QSGW predicts that tetragonal LaTeCl [P4/nmm, #129] has a computed minimum direct band gap of 1.666 eV.

HSE predicts that cubic double perovskite Ba2ScTaO6 has a computed minimum direct band gap of 4.647 eV. Measurements on it find a band gap of 4.66 eV (powder, diffuse reflectance).

GGA-PBEsol gives TiVO4 [Pnc2] a compression modulus of 232 GPa.

GGA-PBEsol gives K2CdGeSe4 [I-4] (remark: doubtful: the cell is unstable against strain in DFT) an elastic constant C11 of 51.90 GPa, an elastic constant C12 of 19.54 GPa, an elastic constant C13 of 17.13 GPa, an elastic constant C33 of 20.72 GPa and an elastic constant C44 of 9.31 GPa.

r²SCAN predicts that trigonal ReFePd [P3m1, #156] (remark: not the ground state; doubtful) has a computed band gap of 0.0 eV.

MACE-MPA-0 (machine-learned potential) gives orthorhombic TaPdIn [Cmcm, #63] a formation energy of -0.1 eV/atom.

GGA-PBEsol predicts that orthorhombic Li2ZnSiS4 [Pmn2_1, #31] has a formation energy of -1.0 eV/atom.

r2SCANh gives monoclinic CdZn2HgSe3Te [Cm, #8] a computed band gap of 0.9 eV.

LDA gives tetragonal FeCu3 [P4/mmm, #123] a density of electronic states g(E) within roughly 0.4 eV on either side of the Fermi level of 1.093 states/eV per atom and a largest atomic spin magnetic moment of 2.445 μ_B.

HSE gives tetragonal K3O4Cl [I4/mmm, #139] a density of electronic states g(E) within roughly 0.2 eV on either side of the Fermi level of 1.154 states/eV per atom.

HSE predicts that rhombohedral LuCuO2 [R-3m, #166] (under biaxial strain of -1% in the (10-10) plane) has a unit cell dimension a of 3.457 Å, a unit-cell edge length c of 16.96 Å, a mass density of 7.746 g/cm³, a mean nearest-neighbour distance of 1.915 Å, a shortest Cu–neighbor distance in the first coordination shell of 1.811 Å and a longest Cu–X distance (X = first-shell neighbor) of 1.811 Å.

SevenNet-0 (machine-learned potential) gives tetragonal Li2TlAsO4 [I-42m, #121] a formation energy of -1.6 eV/atom.

GGA-PBEsol gives trigonal InB2N3 [P3m1, #156] an elastic constant C44 of 97.40 GPa, a polycrystalline Poisson's ratio ν (Hill average) of 0.290, a vL (polycrystal) of 8.170 km s⁻¹, a speed of sound (shear waves, polycrystal) of 4.445 km s⁻¹ and a θD^el of 719.0 K.

PET-OMAD-S (machine-learned potential) gives tetragonal Pt2PdZn4 [I4/mmm, #139] a lowest optical-branch frequency at the BZ center (negative for an imaginary mode) of 47.64 cm^-1.

PET-OMat-S+D3(BJ) (machine-learned potential) predicts that orthorhombic Rb2P5N [Fmmm, #69] has a formation energy of 0.1 eV/atom.

TM predicts that CdAl3N [Pm-3m] (on the lattice of CdSc3N) has a computed band gap of 0.0 eV.